| formula | space group | case | method | remark | result | experimental value |
|---|---|---|---|---|---|---|
| RaHfO3 | Pm-3m, no. 221 | - | RS-DDH | - | calculated max. energy gap near EF 5.565 eV; calculated energy gap between occupied and unoccupied states 5.565 eV | - |
| BaScB2O6 | R-3, no. 148 | neutral vacant barium site (Vac_Ba), 40 atoms per supercell | SCAN+rVV10 | - | density of states within about 0.4 eV of the Fermi energy 0.507 states/eV per atom | - |
| GaAlGe | - | (110)-cut slab, roughly 11 angstroms thick, using the ordered phase's crystallographic axes, outermost aluminum atoms replaced by magnesium | GGA-PBEsol | - | work function 3.72 eV | - |
| β-tellurium trioxide | - | - | HISS | - | calculated max. energy gap near EF 3.746 eV; calculated energy gap between occupied and unoccupied states 3.746 eV | band gap = 3.1 eV (reanalysis of a published diffuse reflectance spectrum) |
| BeHg3Te4 (100) surface | I-42m, no. 121 | 9.4 Å thick film | r²SCAN | - | electron affinity 4.77 eV | - |
| Cr2Mn (10-10) surface | P-3m1, no. 164 | 10.2 Å thick film | MEAM (force field) | - | surface energy γ 2.13 J/m^2 | - |
| La2PtPd3Al4 | P-4m2, no. 115 | substitutional gallium on the aluminum site (Ga_Al) (site 2 of 3), 1 of 16 replaced | HSE | doubtful: it includes the strain energy of another functional's geometry | energy of substitution 0.08 eV | - |
| ScTiNi2Pd4 | P-4m2, no. 115 | - | MACE-MPA-0 (machine-learned potential) | - | average volume per atom 14.6 Å^3/atom | - |
| Co6Cu | C2/m, no. 12 | - | GGA-PBEsol | - | shortest interatomic distance d_min 2.420 Å | - |
| ZrAu2Al | Fm-3m | - | GGA-PBEsol | doubtful | density of states within about 0.2 eV of the Fermi energy 0.346 states/eV per atom | - |
| Ca2Pt3CuGa4 | P-4m2 | Na substituting for Ca, 1 in 8 | HSEsol | - | density of states within about 0.4 eV of the Fermi energy 0.353 states/eV per atom | - |
| Pb7S5SeTe | Cm, no. 8 | neutral vacant sulfur site (Vac_S) (site 3 of 5), 42-atom host supercell, chemical potentials taken from the elemental phases | r2SCAN+rVV10 | - | formation enthalpy 2.63 eV | - |
| dhcp FeH | P63/mmc | - | TM | - | density of states within about 0.4 eV of the Fermi energy 0.530 states/eV per atom; spin polarization near the Fermi level -51.95 %; maximum spin magnetic moment on a single atom 2.358 Bohr magnetons | - |
| TaWSi4 | P4/mmm | (110) surface, 9.1 Å film | GGA-PBEsol | - | work function 4.33 eV | - |
| Ag4GeSb3Te8 | R-3m, no. 166 | substitutional selenium on the tellurium site (Se_Te) (next to 3 Ag and 3 Sb), Se doping level: 12.5% | GGA-PBEsol | - | density of states within about 0.4 eV of the Fermi energy 0.302 states/eV per atom | - |
| TaNbCu3Al3 | P4mm, no. 99 | - | rev-vdW-DF2 | - | density of states within about 0.4 eV of the Fermi energy 0.546 states/eV per atom | - |
| molybdenum disilicide (001) surface | Pnma, no. 62 | 4.2 Å thick film | HISS | doubtful: it includes the strain energy of another functional's geometry | surface energy γ 2.93 J/m^2 | - |
| CaBi2TiO6 | R3, no. 146 | substitutional cadmium on the bismuth site (Cd_Bi) (3-fold site), 1 of 6 replaced | TASK | - | net spin magnetization integrated over the cell 1 Bohr magnetons; maximum spin magnetic moment on a single atom 0.218 Bohr magnetons | - |
| InAl4PSb4 | I-4 | - | r²SCAN | - | a-axis lattice constant 9.631 Å; c 6.102 Å; mass density 4.347 g/cm^3; nearest-neighbor distance averaged over all atoms 2.554 Å; shortest interatomic distance d_min 2.415 Å | - |
| PtSbSe (11-20) surface | P3m1, no. 156 | 11.7 Å thick film | BEEF-vdW | doubtful: it includes the strain energy of another functional's geometry | surface energy γ 0.64 J/m^2 | - |
| TaCu2Zn3 (110) surface | P4/mmm, no. 123 | 4.0 Å thick film | r2SCAN+SOC | doubtful | density of states within about 0.2 eV of the Fermi energy 0.436 states/eV per atom | - |
| B20 PtAl | P213 | (001) surface, 4.9 Å film | vdW-DF2 | doubtful: it includes the strain energy of another functional's geometry | surface energy γ 0.98 J/m^2 | - |
| Ti2W | P-3m1, no. 164 | substitutional niobium on the titanium site (Nb_Ti), 1 of 36 replaced | r2SCAN+SOC | - | energy of substitution -0.12 eV | - |
| Rb2KAu3Bi2 | R-3m | Te substituting for Bi, 1 in 8 | DD-PBE0 | doubtful: the k-mesh, or the interpolation on it, may be too coarse | calculated max. energy gap near EF 0.347 eV; net spin magnetization integrated over the cell 1 Bohr magnetons; maximum spin magnetic moment on a single atom 0.122 Bohr magnetons | - |
| Th2N2Se (11-20) surface | P-3m1, no. 164 | 4.0 Å thick film | HISS | - | ionisation energy 4.89 eV | - |
| ordered Ga0.625Al0.375As0.5Sb0.5 | Cm, no. 8 | neutral vacant aluminum site (Vac_Al) (site 3 of 3), 32 atoms per supercell | HSE | - | calculated max. energy gap near EF 0.446 eV; calculated energy gap between occupied and unoccupied states 0.000 eV | - |
| W2Mo5 (101) surface | I4/mmm, no. 139 | 9.3 Å thick film | r²SCAN | - | nearest-neighbor distance averaged over all atoms 2.615 Å; film thickness (nucleus to nucleus) 8.464 Å; shortest interatomic distance d_min 2.558 Å | - |
| MgHgBeS3 | P3m1 | (11-20) surface, 3.9 Å film | GGA-PBEsol | - | electron affinity 3.47 eV | - |
| Hf6Ir5Rh | P-1, no. 2 | neutral iridium antisite on the hafnium site (Ir_Hf) (site 1 of 3), 24 atoms per supercell | r2SCAN+rVV10 | - | density of states within about 0.4 eV of the Fermi energy 0.480 states/eV per atom | - |
| NiCu2Al | I-4m2, no. 119 | - | GGA-PBEsol | - | θD from elastic constants 417.6 K | - |
| ZrTiAg | - | (100)-cut slab, around 9 angstroms thick, outermost silver swapped out for lithium | r²SCAN | doubtful | work function 3.24 eV | - |
| ScFe6Ga6 | C2/m | Si substituting for Ga (site 2 of 3), 1 in 12 | r²SCAN | - | a-axis lattice constant 9.758 Å; b-axis lattice constant 8.557 Å; c 4.985 Å; ⟨dNN⟩ (dopant site, 14-fold coordination) 2.801 Å; ΔV_atom/V_atom -0.492 % | - |